VMoH$_{4}$ (space group P4/mmm) was studied in r2SCAN, where its theoretical VBM–CBM gap equals 0.0 eV.
HoCuPH (space group P4/nmm) was studied in r2SCAN (remark: 4f levels left out), where its theoretical VBM–CBM gap equals 0.0 eV.
Within PBEsol, BeSnF$_{4}$ (space group Pmn2$_{1}$) is found to have a theoretical VBM–CBM gap of 4.5 eV.
Within r2SCAN+U, NiFeOF$_{3}$ (space group Amm2) is found to have a theoretical VBM–CBM gap of 2.9 eV.
Within r2SCAN, Mg$_{2}$AuGa (space group Fm$\bar{3}$m) is found to have a theoretical VBM–CBM gap of 0.0 eV.
KCdF3 (space group P4/mbm) was studied in r2SCAN, where its theoretical VBM–CBM gap equals 4.0 eV.
Within HSE06, RbNH2SO3 (space group Pbca, No. 61) is found to have a theoretical VBM–CBM gap of 7.2 eV.
Within r2SCAN, K$_{2}$AlSi (space group P4/nmm) is found to have a theoretical VBM–CBM gap of 0.0 eV.
Ba$_{3}$SiO$_{5}$ (tribarium silicate) (space group I4/mcm) was studied in r2SCAN+rVV10, where its theoretical VBM–CBM gap equals 3.9 eV.
YSbF6 (space group Pm) was studied in HSE06, where its theoretical VBM–CBM gap equals 5.4 eV.
spinel cadmium orthosilicate was studied in r2SCAN, where its theoretical VBM–CBM gap equals 1.8 eV.
Within HSE06, HoCu3Cl6 (space group P31m, no. 157) (remark: 4f levels left out) is found to have a theoretical VBM–CBM gap of 4.2 eV.
Within GW (G₀W₀@r2SCAN), β-indium(II) selenide (start: r²SCAN) is found to have a theoretical VBM–CBM gap of 1.5 eV. In the lab, it shows a band gap of 1.27 eV (300 K, optical absorption).
Mg$_{2}$RhIn$_{2}$ (space group I4/mmm) was studied in r2SCAN, where its theoretical VBM–CBM gap equals 0.0 eV.
NaSn$_{2}$Br$_{5}$ (space group C2/c) was studied in DD-r2SCANH with spin-orbit coupling, where its theoretical VBM–CBM gap equals 3.7 eV.
RbPbBr3 (space group R-3) was studied in HSE06, where its theoretical VBM–CBM gap equals 4.2 eV.
CuC$_{4}$N$_{3}$ (space group Fdd2) was studied in r2SCAN, where its theoretical VBM–CBM gap equals 2.8 eV.
CdI2-type magnesium diiodide was studied in HSE06, where its theoretical VBM–CBM gap equals 4.5 eV.
Within r2SCAN+rVV10, TlCuHfS3 (space group Cmcm) is found to have a theoretical VBM–CBM gap of 1.0 eV.
Within HSE06, Na$_{2}$SnP$_{2}$ (space group Cmc2$_{1}$) is found to have a theoretical VBM–CBM gap of 0.9 eV.
Within HSE06, CaMg2Sb2 (space group P-3m1) is found to have a theoretical VBM–CBM gap of 1.3 eV.
SrAg$_{2}$H (space group P$\bar{6}$m2) was studied in r2SCAN, where its theoretical VBM–CBM gap equals 0.0 eV.
Within HSE06, zircon-type thorium orthogermanate is found to have a theoretical VBM–CBM gap of 5.8 eV.
TaVO5 (space group Cc) was studied in r2SCAN, where its theoretical VBM–CBM gap equals 2.7 eV.
Within HSE06, TlBiTe$_{2}$ (thallium bismuth ditelluride) (space group I4$_{1}$/amd) is found to have a theoretical VBM–CBM gap of 0.0 eV.
Mg$_{3}$PbSe (space group R$\bar{3}$m) was studied in r2SCAN+rVV10, where its theoretical VBM–CBM gap equals 0.0 eV.
Within PBEsol, YRhH3 (space group Cmcm) is found to have a theoretical VBM–CBM gap of 0.0 eV.
Ca$_{5}$Ga$_{3}$ (space group I4/mcm) was studied in r2SCAN, where its theoretical VBM–CBM gap equals 0.0 eV.
Within HSE06, CsAuSe (space group Cmcm) is found to have a theoretical VBM–CBM gap of 2.6 eV.
K2TeO3 (space group P-3) was studied in HSE06, where its theoretical VBM–CBM gap equals 4.7 eV.
Na$_{2}$Sr$_{2}$N (space group P$\bar{3}$m1) was studied in r2SCAN+rVV10, where its theoretical VBM–CBM gap equals 0.0 eV.
YSbTe$_{4}$ (space group P4mm) was studied in r2SCAN+D4, where its theoretical VBM–CBM gap equals 0.0 eV.